With HSE06 on r²SCAN geometries, we obtain for an In atom (neighbours O at 2.11, 2.14, 2.15, 2.16 and 2.18 Å; nearest metal Zn at 3.08 Å; 2.1 Å from the defect) at an O vacancy (charge +1; the missing O was bonded to 2 In and 1 Ga; nearest metals In at 1.8 Å, In at 2.1 Å, Ga at 2.3 Å, In at 3.0 Å and Ga at 3.4 Å) in amorphous 3:2:1 indium-gallium-zinc oxide (remark: a learned potential made the glass; it may ionize in a larger cell; this form is never the stable one in HSE06) a s-projected atomic spin population (PAW sphere) of 0.009 electrons, an on-site p spin magnetisation within the PAW radius of 0.009 electrons and a d spin density integrated over the atom's PAW sphere of 0.006 electrons.
Calculations on solid Fe(thd)3 (molecular crystal, space group C2/c, 4 formula units per primitive cell, hypothetical packing copied from the Sc analogue, an ordered model of a disordered crystal) with rev-vdW-DF2 yield an average iron–oxygen bond length of 2.014 Å, a smallest intermolecular H–H separation of 2.11 Å, a minimum intermolecular C–H distance of 2.78 Å, a smallest intermolecular C–C separation of 3.39 Å and a minimum intermolecular Fe–C distance of 4.20 Å.
With r²SCAN+rVV10, we obtain for the band of the wag of CH2 bonded to C and Si (mixed with the rock of CH3 bonded to C; one mode per cell) at the reacting site after the step Si-H* + Si(nPr)Cl3 → Si-Si(nPr)Cl2* + HCl on Si(100)-(2×1) with the dangling bond of each dimer atom saturated by H (1.2 nm² cell) (remark: not checked against measurements; this method's intensities are noisy on Si and Ge, and weak ones by twofold or more; the product may have lower forms) an infrared intensity per cell for polarization perpendicular to the surface of 1.5 km/mol.
Calculations on the gas-phase dissociative ionization e⁻ + GaMe2(CF3) → GaMe(CF3)⁺ + CH3 + 2 e⁻ with CCSD(T)//ωB97X-D3(BJ) (remark: not checked against measurements) yield a minimum energy thermochemically required for the reaction at 0 K of 10.37 eV.
Calculations on LaNiBN (P4/nmm, No. 129) with r2SCAN yield a lattice parameter along the a axis of 3.742 Å and a c-axis lattice parameter of 7.414 Å. Measurements on it find a = 3.73, c = 7.64 Å (diffraction).
Calculations on the gas-phase dissociative electron attachment e⁻ + NbOCl3 → NbCl3 + O⁻ with B2GP-PLYP-D3(BJ)//ωB97X-D3(BJ) (remark: not checked against measurements) yield a minimum energy thermochemically required for the reaction at 0 K of 6.38 eV.
Calculations on the reaction H2 → H* + H* on bare NiSi(010), in the setting Pnma, whose b is the shortest axis (1.13 nm² cell, gas at 10 Pa) with transition-state theory on r²SCAN+rVV10 (remark: this method missed its lab check on barriers; assumes that the H is carried off; the slab has a lower form) yield a log₁₀ of the net reaction rate per surface site (s⁻¹) at 150 °C, side reactions ignored of 1.7, a log₁₀ of the net reaction rate per surface site (s⁻¹) at 250 °C, side reactions ignored of 1.9, a log₁₀ of the net reaction rate per surface site (s⁻¹) at 350 °C, side reactions ignored of 2.1 and a log₁₀ of the net reaction rate per surface site (s⁻¹) at 450 °C, side reactions ignored of 2.2.
Calculations on gaseous WO2I2 (name: diiododioxotungsten) with ωB97M-V//ωB97X-D3(BJ) yield an iodine 5p content of the orbital vacated by vertical electron removal of 95 %, an oxygen 2p content of the orbital vacated by vertical electron removal of 4 % and an RMS radius of the orbital vacated by vertical ionization of 2.6 Å.
With LAK on r²SCAN geometries, we obtain for an In atom (bonded to 6 O; 3.44 Å from the defect) at an O vacancy holding one H (charge +1; as H on metal; the missing O was bonded to 3 In and 1 Zn; nearest metals Zn at 1.7 Å, In at 2.2 Å, In at 2.5 Å, In at 2.6 Å and In at 3.4 Å) in amorphous In-Ga-Zn oxide (In:Ga:Zn = 3:1:2) (remark: such values missed their lab check, which had only other elements; a learned potential made the glass; includes a lasting rearrangement of the glass) a nuclear quadrupole interaction constant C_Q(¹¹⁵In) of 146 MHz.
With LAK on r²SCAN geometries, we obtain for an O atom (bonded to 3 In; 3.79 Å from the defect) at an O vacancy (charge 0; the missing O was bonded to 1 In and 2 Zn; nearest metals In at 1.7 Å, Zn at 1.7 Å, Zn at 2.9 Å, Ga at 3.1 Å and Ga at 3.3 Å) in amorphous InGaZnO4 of low density (5.24 g/cm³) (remark: such values missed their lab check; a learned potential made the glass) an oxygen-17 quadrupolar coupling C_Q of 4.39 MHz.
With PBE0-D3(BJ)//ωB97X-D3(BJ), we obtain for the gas-phase dissociative electron attachment e⁻ + Al(O)Me → AlMe + O⁻ (remark: not checked against measurements) a minimum energy thermochemically required for the reaction at 0 K of 3.69 eV.
With HSE06+rVV10 on r²SCAN+rVV10 geometries, we obtain for an isolated Sn atom on suspended single-layer h-BN with a V_B defect whose 3 nearest-neighbour atoms are replaced by O (remark: the same calculation in r2SCAN+rVV10 missed its lab check) a depth of the deepest binding site below the free-atom energy (positive if bound) of 0.57 eV, a saddle-point energy for passing through, measured from the free-atom limit of 4.38 eV, an energy at the most stable site relative to an adatom on the pristine sheet of -0.03 eV and an energy relative to an adatom on the pristine sheet at the transition state for passing through of 4.91 eV.
Calculations on the reaction O-H* + O-Hf(OMe)3* → (O)2Hf(OMe)2* + MeOH (later ligand exchange; following O-H* + Hf(OMe)4 → O-Hf(OMe)3* + MeOH; the grafted Hf is bonded to two O of the surface) on hydroxylated monoclinic HfO2(-111), with 2.3 terminal OH and 2.3 bridging OH per nm² (1.31 nm² cell) with transition-state theory on rev-vdW-DF2//r²SCAN+rVV10 (remark: r2SCAN+rVV10 missed its lab check on barriers; the products lie above the transition state) yield a log10(k/s⁻¹) at 100 °C of -10.7, a log10(k/s⁻¹) at 200 °C of -5.9, a log10(k/s⁻¹) at 300 °C of -2.8 and a log10(k/s⁻¹) at 400 °C of -0.6.
With r²SCAN + defect scattering theory, we obtain for a silicon-on-palladium antisite in Pd2Si (P-62m, No. 189) (the 3g Pd site) (remark: not checked against measurements; the crystal distorts easily, so it may depend on the cell; may depend on the cell's size; may not be converged with the cell's size) an isotropic average of the dilute-limit defect resistivity per at.% of 31.0 μΩ cm per at.%, an a-axis residual resistivity per atomic percent in the dilute limit of 34.7 μΩ cm per at.% and an out-of-plane (c-axis) residual resistivity per at.%, dilute limit of 23.4 μΩ cm per at.%.
With optB88-vdW//r²SCAN+rVV10, we obtain for the reaction MoCl5 → MoCl4* + Cl* at a full inhibitor layer of CF3C2H4SH (bound by CF3C2H4SH + OH* → C3H4SF3* + H2O; 2.7 per nm²) on non-crystalline Al2O3 with 7.2 surface OH groups per square nanometer (1.11 nm² cell) (remark: not checked against measurements; a product has no bond to the surface, and might desorb; a surface atom is drawn up, over an unknown barrier; one patch of a glass that a learned potential made; other bonds change too; the slab has a lower form) an E(adsorbed products) − E(separated reactants) of -1.85 eV.
Calculations on gaseous ZnEt (name: ethylzinc) with binary-encounter-Bethe (BEB) theory on Hartree-Fock orbitals with an ωB97M-V threshold (remark: not checked against measurements) yield a kiz (Maxwellian, Te = 2 eV) of 7.6e-16 m³/s, a kiz (Maxwellian, Te = 3 eV) of 3.9e-15 m³/s, a kiz (Maxwellian, Te = 5 eV) of 1.8e-14 m³/s and a kiz (Maxwellian, Te = 10 eV) of 7.4e-14 m³/s.